Calculated properties

Within DFT (PBE), CaCdS₃Zn (space group P3m1, trigonal) (biaxially strained by -2% in the (0001) plane) is found to have a static εr of 9.1.
ZrN (zirconium nitride) (space group P6₃/mmc, hexagonal) was studied in DFT (PBEsol), where its average DOS within approximately ±0.2 eV of the Fermi level equals 0.261 states/eV per atom.
ordered CdS₀.₁₂₅Se₀.₁₂₅Te₀.₇₅ (space group Pmm2, orthorhombic) (biaxially strained by -0.5% in the (100) plane) was studied in HSE06@PBE, where its calculated direct band gap equals 1.188 eV.
V4HCl (space group P-1) was studied in DFT (PBEsol), where its average DOS within approximately ±0.2 eV of the Fermi level equals 0.726 states/eV per atom.
ordered Ge₀.₇Si₀.₃ (space group R3m, rhombohedral) (uniaxially strained by -1% along [11-20]) was studied in DFT (PBEsol), where its calculated VBM–CBM gap equals 0.26 eV.
Within DFT (r2SCAN), F₅O₇V₆ (space group Amm2, orthorhombic) (ordered Amm2 structure with 43% unlike-atom pairs) is found to have a magnetic moment per atom of 0.61 μ_B/atom.
Within SevenNet-0+D3(BJ) (machine-learned potential), AsMgNa (space group P4/nmm, tetragonal) (biaxially strained by -1.2% in the (001) plane) is found to have a lowest zone-centre optic mode frequency (negative when imaginary) of 99.69 1/cm.
ZnSnN₂ (zinc tin nitride) (space group P-6m2, hexagonal) was studied in PBEsol+D3(BJ) (remark: doubtful), where its average DOS within approximately ±0.2 eV of the Fermi level equals 0.106 states/eV per atom.
Within DFT (PBE), ordered Sn₀.₅Si₀.₅C (space group P3m1, trigonal) (ordered P3m1 structure with 12% unlike-atom pairs) is found to have an average volume per atom of 13.4 Å3/atom.
Lu₂MgO₄ (space group I4/mmm, tetragonal) (external pressure of 3 GPa) was studied in DFT (LDA), where its average volume per atom equals 10.7 Å3/atom.
Within DFT (PBEsol), a sheet of CdI2 is found to have a conduction-band effective mass of 0.45 m₀.
Within DFT (PBE), Al₂LuO₆Y (space group P-3m1, trigonal) (biaxially strained by +1.6% in the (10-10) plane) is found to have a directionally averaged hole effective mass (harmonic mean) of 1.269 m₀, an E(ε) − E(0) of 5.118 meV/atom and an average of the two in-plane principal stresses (tension taken as positive) of 4.320 GPa.
Within PBE+D3(BJ), CuBiBr2I2 (space group P2/m) is found to have a minimum distance from I to its nearest neighbors of 2.782 Å and a d_max from I to its first coordination shell of 3.072 Å.
Within PBE+U, CoF₂MoO₃ (space group Cmcm, orthorhombic) is found to have a magnetic moment per atom of 0.43 μ_B/atom.
ordered KTa₀.₅Nb₀.₅O₃ (space group Pm, monoclinic) (biaxially strained by -0.75% in the (001) plane) was studied in PET-MAD-S 1.6 (machine-learned potential), where its average volume per atom equals 12.9 Å3/atom.
Within GFN1-xTB (tight binding), ordered Hf₀.₂₅Ti₀.₇₅O₂ (space group Pmmm, orthorhombic) (uniaxial [010] strain of +1.6%, laterally clamped) is found to have an E(ε) − E(0) of 2.135 meV/atom and a uniaxial stress (tension positive) of 4.299 GPa.
Within DFT (PBEsol), a sheet of MoWS3Se (remark: doubtful) is found to have a valence band maximum below the vacuum level of 5.85 eV.
TiSiO₄ (titanium orthosilicate) (space group P2, monoclinic) was studied in rigid-ion Morse (force field), where its average volume per atom equals 15.5 Å3/atom.
alpha-NaVO3 (space group C2/c) (+1% biaxial strain in the (100) plane) was studied in SevenNet-0 (machine-learned potential), where its E(ε) − E(0) equals 0.526 meV/atom and its average of the two in-plane principal stresses (tension taken as positive) equals 0.546 GPa.
Within DFT (LDA), Li₇O₆Ta (space group R3, rhombohedral) (uniaxially strained by -1% along [0001]) is found to have an E(ε) − E(0) of 0.533 meV/atom and a uniaxial stress (tension positive) of -1.595 GPa.
BiSe₄Ta (space group Cmmm, orthorhombic) was studied in DFT (PBE), where its E_f equals -0.34 eV per atom.
A 2D sheet of GaTe (gallium telluride) (using the GaSe cell parameters) was studied in DFT (PBEsol), where its average nearest-neighbor distance ⟨dNN⟩ equals 2.507 Å, its vertical distance between the top and bottom atoms equals 5.263 Å and its mean bond length between the Te site and its 3 nearest neighbours equals 2.591 Å.
Measurements on NaF (Fm-3m) find a bulk modulus of 51.4 GPa (4.2 K). Within optB88-vdW, rock-salt NaF (space group Fm-3m) is found to have a compression modulus of 49 GPa.
Within DFT (PBEsol), SnGeSeS3 (space group P1) (-0.5% uniaxial strain along [001]) is found to have an average volume per atom of 26.2 Å3/atom.